Computed values

When B1 magnesium selenide is calculated with PBEsol, the calculated minimum direct band gap is 2.513 eV. As measured, MgSe (zinc blende, F-43m) has a band gap of 4.05 eV (300 K).
When ordered Ba$_{0.5}$Sr$_{0.5}$Ag$_{2}$ [No. 71] is calculated with PBEsol, the ΔH$_{f}$ is -0.24 eV atom⁻¹.
We ran HSE06 on Pd$_{5}$MgP [No. 123] and found that its average DOS within approximately ±0.2 eV of the Fermi level is 0.192 states/eV per atom.
We ran PET-OMat-S (machine-learned potential) on GaBiTe2 [R-3m] and found that its min. optical phonon freq. at Γ (imag. as negative) is 14.82 cm⁻¹.
We ran r2SCAN+rVV10 on Ge2S3Te [P3m1] (on the lattice of Hf2S3Te) and found that its mean distance to the closest neighbouring atom is 2.559 Å and its d$_{avg}$ (Ge site to first-shell neighbours) is 2.508 Å.
When CrMgBa$_{2}$O$_{6}$ [No. 139] (at the lattice parameters of Sr$_{2}$MgCrO$_{6}$) is calculated with PBEsol (remark: without LO-TO splitting), the highest-frequency Γ mode without LO–TO splitting is 785 cm⁻¹.
We ran r2SCAN on Pt$_{3}$Fe [No. 139] and found that its V/N is 14.7 Å^3/atom. Experiment gives Pt3Fe (Pm-3m) a volume of 14.42 Å³/atom (diffraction).
When D03 Fe$_{3}$Ge (uniaxially strained by +2.4% along [111]) is calculated with PBEsol, the magnetic moment per atom is 1.29 μB/atom. In the lab, unstrained Fe3Ge (Fm-3m) shows a saturation moment per atom of 1.323 μB (saturation magnetisation).
When nitrogen (N) [No. 63] (uniaxially strained by +1.5% along [010]) is calculated with LDA, the calculated minimum direct band gap is 7.103 eV. In experiments on N2 (Pa-3), the optical gap is 8.5 eV (film, 6 K, VUV absorption).
When Al$_{3}$Ga$_{2}$PSb$_{4}$ [No. 160] is calculated with OFR2, the calculated band-gap energy is 0.19 eV.
When Zn$_{2}$Pb$_{2}$Se$_{3}$Te [No. 160] is calculated with LDA, the V/N is 29.5 Å^3/atom.
We ran r2SCAN on AgGeSb [No. 186] (remark: doubtful) and found that its average DOS within approximately ±0.2 eV of the Fermi level is 0.401 states/eV per atom.
When Nb2Mo4RuPt [Pmmm] is calculated with PET-OMat-S (machine-learned potential), the VRH shear modulus G is 84.25 GPa, the VRH Young's modulus is 225.8 GPa, the Poisson's ratio ν$_{H}$ in the Hill approximation is 0.340, the polycrystalline P-wave velocity is 5.586 km s⁻¹, the aggregate shear-wave velocity V$_{S}$ is 2.751 km s⁻¹ and the θ$_{D}$ from the mean sound velocity is 363.9 K.
When SnCa$_{3}$Se$_{4}$ [No. 221] is calculated with PBEsol (remark: doubtful: the gap is so narrow that the bands may be inverted), the electron band mass is 0.06 m0.
We ran LDA on As2AuBa2Hg [P-6m2] and found that its V/N is 27.2 Å^3/atom.
When hR24-tungsten triboride is calculated with PBEsol, the min. optical phonon freq. at Γ (imag. as negative) is 191.8 cm⁻¹.
When Pt$_{3}$ZrSi$_{2}$ [No. 191] (at the lattice parameters of ZrCo$_{3}$Si$_{2}$) is calculated with HISS (remark: without LO-TO splitting), the highest-frequency Γ mode without LO–TO splitting is 718 cm⁻¹.
We ran r2SCAN on InCuSrSe$_{3}$ [No. 11] and found that its electron band mass is 0.17 m0.
We ran PET-OMat-S (machine-learned potential) on Mn$_{3}$V$_{6}$TiHf$_{2}$ [No. 71] and found that its bulk modulus B$_{0}$ is 169 GPa.
When monoclinic silver carbonate is calculated with HSE06, the V/N is 13.6 Å^3/atom. As measured, Ag2CO3 (P21/m) has a volume of 12.57 Å³/atom (diffraction).
We ran GW (G0W0 from r2SCAN) on B2NP [P-4m2] (+1.5% biaxial strain in the (110) plane) and found that its calculated minimum direct band gap is 2.393 eV.
When half-Heusler PtHfGe (10 GPa) is calculated with PBEsol (remark: without LO-TO splitting), the highest-frequency Γ mode without LO–TO splitting is 203 cm⁻¹.
We ran LC-ωPBE on CaBa$_{2}$Se$_{3}$ [No. 164] (at the lattice parameters of Ba$_{2}$CaTe$_{3}$) and found that its calculated minimum direct band gap is 7.668 eV.
When AlGaAs2O8 [I-4m2] is calculated with HLE17, the harmonic mean of the directional hole effective masses is 2.025 m0.